DFT results

When GeSc₂Te₄ [R3̄m] is calculated with DFT (LDA), the average volume per atom is 27.2 A^3/atom.

When Pb₃SnSe₃Te [R3m] (-2% biaxial strain parallel to (0001)) is calculated with DFT-HSE06, the calculated electronic band gap is 0.55 eV.

We ran PET-OMat-S (machine-learned potential) on Zn3Pb2SiP6 [C2] and found that its lowest zone-center optical phonon frequency (negative if imaginary) is 58.83 cm^-1.

When NaAlS₂ [R3m] is calculated with RPA@r2SCAN, the formation energy per atom is -1.53 eV atom⁻¹.

We ran DFT-PBEsol on WMoRh₆ [P6̄m2] (remark: without LO-TO splitting) and found that its highest Γ-point phonon frequency is 250 cm^-1.

We ran DFT-r2SCAN on BaAu₂ [P6/mmm] (in the BaCu₂ lattice) and found that its lowest zone-center optical phonon frequency (negative if imaginary) is -58.80 cm^-1.

We ran TASK on Mg₃Zn₃S₄Se₂ [P3m1] and found that its electron band mass is 0.28 m₀.

When FeTl₃ [P4₂/mnm] is calculated with DFT-PBEsol, the near-Fermi-level density of states (DOS, window half-width ≈ 0.4 eV) is 0.548 states/eV per atom, the spin polarization ratio near the Fermi energy is 0.79 % and the largest on-site spin moment is 2.229 μB.

When chalcopyrite ZnGeAs₂ is calculated with DFT-HSE06, the cell parameter a is 5.700 Å, the c is 11.22 Å, the mass per unit volume is 5.246 g cm⁻³, the mean nearest-neighbor separation is 2.449 Å and the mean Zn–neighbor distance (4 nearest neighbors) is 2.468 Å. Experiment gives it a = 5.672, c = 11.153 Å (chalcopyrite, 298 K) and a density of 5.32 g/cm³ (chalcopyrite).

When BaCaAsF [P4/nmm] is calculated with DFT (LDA), the formation energy per atom is -2.36 eV atom⁻¹.

When RuAuF₆ [R3̄] is calculated with DFT-HSE06 (remark: not the ground state), the largest on-site spin moment is 1.880 μB.

When ZrMo₂SiC₄ [P3m1] is calculated with DFT-HSE06, the calculated electronic band gap is 0.00 eV.

We ran DFT (LDA) on LaNiSn [P4/nmm] and found that its near-Fermi-level density of states (DOS, window half-width ≈ 0.2 eV) is 0.621 states/eV per atom.

When NbSe [P-6m2] (on the lattice of NbS) is calculated with DFT-PBEsol (remark: without LO-TO splitting), the highest Γ-point phonon frequency is 355 cm^-1.

When Sr₂MgBN₃ [P4/mmm] is calculated with DFT-HSE06, the calculated Eg^dir is 1.658 eV.

We ran DFT-r2SCAN on Bi₃SbS₃Te₃ [Pm] (remark: doubtful) and found that its reciprocal of the direction-averaged inverse hole effective mass is 0.417 m₀.

We ran DFT-r2SCAN on V3Ta2NbC6 [P-3m1] and found that its average volume per atom is 10.1 A^3/atom.

When MoSi2-type HfPd₂ is calculated with r2SCAN+rVV10+SOC, the near-Fermi-level density of states (DOS, window half-width ≈ 0.2 eV) is 0.569 states/eV per atom and the ⟨vF⟩ is 4.333 10⁵ m/s.

When CdGa₄Sb₄Se [R3m] is calculated with r2SCANh, the calculated electronic band gap is 0.83 eV.

We ran MACE-MPA-0 (machine-learned potential) on TaZnGaMg [I4̄m2] (in the TaZnGaAl lattice) (remark: without LO-TO splitting) and found that its highest Γ-point phonon frequency is 385 cm^-1.

When V₂MnIr₂Ru [I4mm] is calculated with DFT-r2SCAN (remark: doubtful: it relaxed to a cell whose proportions differ from the given one's by over 8%), the formation energy per atom is -0.41 eV atom⁻¹.

We ran DFT-HSE06 on MgIr₂ZnGa₂ [P3̄m1] and found that its calculated electronic band gap is 0.00 eV.

When TaV₂Si₆ [C222] (in the TaNb₂Si₆ lattice) is calculated with DFT-PBEsol, the electrical resistivity at 300 K is 57.7 μΩ cm.

We ran DFT-HSE06 on PdB [P3̄m1] and found that its calculated electronic band gap is 0.00 eV.

When Ca₂SSe [R3̄m] (-1.5% biaxial strain parallel to (0001)) is calculated with OFR2, the average volume per atom is 23.4 A^3/atom.

We ran revTPSS on Ti₂Mo₂Se₅Te₃ [P3m1] (remark: doubtful: it includes the strain energy of another functional's geometry) and found that its formation energy per atom is -0.69 eV atom⁻¹.

When HfZnAl₂ [I4/mmm] is calculated with DFT-PBEsol, the C13 is 63.34 GPa, the C33 is 190.4 GPa, the C44 is 69.14 GPa, the Drude plasma energy ħω_p averaged over directions is 5.404 eV, the bare in-plane plasma frequency ωp,ab is 5.407 eV and the Drude plasma frequency for light polarized along c is 5.396 eV.

When 6H-SiC (+1% biaxial strain parallel to (112̄0)) is calculated with GFN1-xTB (tight binding), the average volume per atom is 11.5 A^3/atom. In the lab, unstrained SiC (6-layer polytype, P63mc) shows a volume of 10.36 Å³/atom (diffraction).

We ran Tersoff (force field) on Si₃C [C2/m] (-0.75% biaxial strain parallel to (001)) (remark: without LO-TO splitting) and found that its highest Γ-point phonon frequency is 1180 cm^-1.

When Ga5SbAs4 [I-4m2] is calculated with PET-MAD-S 1.6 (machine-learned potential), the lowest zone-center optical phonon frequency (negative if imaginary) is 56.06 cm^-1.

When ZrS₂ [P6₃mc] is calculated with HSE06+D3, the lowest zone-center optical phonon frequency (negative if imaginary) is 16.08 cm^-1.

When Cs₂PbCl₂At₂ [I4/mmm] (P = 1.5 GPa) is calculated with HISS, the calculated electronic band gap is 3.09 eV.